DFT results

Q: What does PBEsol give for AgGaS2 [P-4m2] (lattice fixed to that of AgGaSe2) (remark: doubtful: the gap is so narrow that the bands may be crossed or inverted)?
A: The calculated minimum vertical band gap is 0.079 eV.
As measured, unstrained AgGaS2 (I-42d) has a band gap of 2.7 eV (77 K, photoluminescence excitation).

Task: estimate the HSE06 result for LiLu2NbO6 [P21/c] (+1.6% (010) biaxial strain, out-of-plane dimension fixed).
Answer: calculated minimum vertical band gap 5.284 eV, energy difference ΔE with respect to the unstrained lattice 3.855 meV/atom and direction-averaged in-plane stress σip (positive for tension) 3.196 GPa

Task: estimate the HSE06 result for Cs3Tl2GaO6 [C2/m] (-0.75% biaxial strain in the (010) plane).
Answer: calculated minimum vertical band gap 2.613 eV, energy difference ΔE with respect to the unstrained lattice 0.728 meV/atom and direction-averaged in-plane stress σip (positive for tension) -0.827 GPa

Q: What does rMGGAC give for Ag2SnSSe2 [Cmc21]?
A: The calculated minimum vertical band gap is 0.723 eV.

Q: What does HSE06+D3 give for C10H12N2O8S2 [P-1] (biaxially strained by +1% in the (001) plane)?
A: The calculated minimum vertical band gap is 5.191 eV.

Q: What does GW (G₀W₀@PBEsol) give for AlGeTe3 [P-31m]?
A: The calculated minimum vertical band gap is 1.646 eV.

Q: What does HSE06 give for YCuSn2S4 [P2/m]?
A: The calculated minimum vertical band gap is 1.290 eV.

Q: What does MS2 give for InTeO3H [P-1]?
A: The calculated minimum vertical band gap is 2.084 eV.

Task: estimate the HSE06 result for Pb4Zr3O10 [I4/mmm].
Answer: calculated minimum vertical band gap 3.142 eV

Q: What does PBEsol give for Mg2SnSiN4 [I-4] (under uniaxial strain of +2% in the [001] direction, other dimensions fixed)?
A: The calculated minimum vertical band gap is 2.284 eV.

Task: estimate the B3LYP result for C6H4BrNO [P21] (at 4 GPa).
Answer: calculated minimum vertical band gap 2.817 eV

Task: estimate the rVV10 result for C6H8N2O2 [P21/c].
Answer: calculated minimum vertical band gap 2.179 eV

Q: What does HSE06 give for ZnSe [P42/mnm] (-0.75% biaxial strain in the (100) plane)?
A: The calculated minimum vertical band gap is 2.510 eV, the mh* (harmonic average over directions) is 0.379 m₀, the energy difference ΔE with respect to the unstrained lattice is 0.813 meV/atom and the direction-averaged in-plane stress σip (positive for tension) is -0.460 GPa.
When unstrained ZnSe (zincblende, F-43m) is measured, the band gap is 2.7 eV (298 K) and the hole mass is 0.6 m_e (300 K).

Task: estimate the HSE06 result for CdHgZn3S5 [R3m].
Answer: calculated minimum vertical band gap 1.783 eV

Task: estimate the HSE12 result for Ag4TeSeS6 [P1].
Answer: calculated minimum vertical band gap 2.590 eV and median of the energy distribution of optical transitions 5.871 eV

Task: estimate the HSE06 result for Ag2HgSiSe4 [Pmn21].
Answer: calculated minimum vertical band gap 1.034 eV